Computed values

AlNi₂Si₂ in P3̄m1 / DFT-HSE06 (remark: without LO-TO splitting) / highest Γ-point phonon frequency 414 cm⁻¹
SrOF in C2/m / SevenNet-0 (machine-learned potential) / formation enthalpy -2.91 eV/atom
Ba3Ca4O7 in Immm / DFT-PBEsol / atomic volume 16.8 Å³/atom
Pt₂RhSc in P4/mmm / PBEsol+DMFT / largest persistent d-electron local moment in the paramagnet 0.119 Bohr magnetons / maximum instantaneous local moment of a d shell 1.217 Bohr magnetons / quasiparticle mass renormalization 1.077
Al3PAs2 in P63mc, -3% uniaxial strain along [1-100], other dimensions held / DFT (LDA) / computed minimum direct energy gap 1.823 eV
Y₃MgO in Pm3̄m / DFT-r2SCAN / formation enthalpy -1.33 eV/atom
orthorhombic CuSrO₂, pressure: 5 GPa / PBEsol+DMFT / largest persistent d-electron local moment in the paramagnet 0.788 Bohr magnetons / maximum instantaneous local moment of a d shell 0.919 Bohr magnetons
AuGeAs₂ in C2/m, +1.5% equibiaxial strain in (010) / optB88-vdW / density of states within about 0.2 eV of the Fermi energy 0.384 states/eV per atom / avg. Fermi velocity vF 8.471 10⁵ m/s
CaB₂HfO₆ in R3̄c, -3.6% equibiaxial strain in (0001) / rev-vdW-DF2 / computed energy gap 5.00 eV
Ti₂Hf₂SSe₇ in P3m1, +2% equibiaxial strain in (0001) / r²SCAN+D3(BJ) / lattice parameter along the a axis 3.712 Å / length of lattice vector c 24.02 Å / mass density 6.012 g/cc / mean nearest-neighbor separation 2.605 Å / shortest S–neighbor distance in the first coordination shell 2.546 Å / maximum distance from S to its first-shell neighbors 2.546 Å
AgYSe₂ in C2/m / DFT-r2SCAN / mh* (harmonic average over directions) 0.396 m₀ / highest phonon frequency at q = 0 for the cell used in the calculation 203.6 cm⁻¹
Pt₃Ir in Cmmm / r²SCAN+SOC / density of states within about 0.2 eV of the Fermi energy 1.430 states/eV per atom / avg. Fermi velocity vF 3.289 10⁵ m/s
Ni₄Fe₃Ge in P4/mmm, pressure: 8 GPa / DFT-PBEsol / density of states within about 0.2 eV of the Fermi energy 0.749 states/eV per atom / spin polarisation near the Fermi level -34.36 % / largest on-site spin moment 2.517 Bohr magnetons
SnGe₃C₂ in P3m1, pressure: 7.5 GPa / DFT-PBEsol (remark: without LO-TO splitting) / highest Γ-point phonon frequency 687 cm⁻¹
Ga₂B₂AsBi₃ in C2 / AM05 / density of states within about 0.2 eV of the Fermi energy 0.030 states/eV per atom
CrSi2-type NbGe₂ / PBEsol+SOC / computed energy gap 0.00 eV; vs experiment: band gap = 0 eV (a metal, no gap)
BeO in P42/mnm, +4.5% biaxial strain in the (110) plane / DFT-PBEsol / static dielectric constant ε0 7.8; vs experiment: unstrained BeO (P63mc): static permittivity = 6.4 (298 K, at 10 GHz)
TcRbF₆ in Fm3̄m, +2% equibiaxial strain in (110) / WC / ΔE vs. the undeformed cell 1.212 meV atom⁻¹ / mean in-plane stress (negative in compression) 0.344 GPa
CdPd₂Pt in Cmmm / rVV10 / density of states within about 0.4 eV of the Fermi energy 0.837 states/eV per atom
Ba3SrAg4Se6 in Cm, -0.5% biaxial strain in the (100) plane / PET-OMat-S (machine-learned potential) / atomic volume 28.4 Å³/atom
Sn₃C₂Ge in Imm2 / DFT-PBEsol / K0 94 GPa
Bi₆La₃SbAs₂ in C2/m, (010) biaxial strain, ε∥ = +1%, ε⊥ = 0 / DFT-r2SCAN / density of states within about 0.4 eV of the Fermi energy 0.559 states/eV per atom / ΔE vs. the undeformed cell 2.417 meV atom⁻¹ / mean in-plane stress (negative in compression) 1.280 GPa
In₂CsFrS₄ in C2 / r²SCAN+D3(BJ) / formation enthalpy -1.19 eV/atom
Ni₂HfSc in Cmmm / DFT-HSE06 / computed energy gap 0.00 eV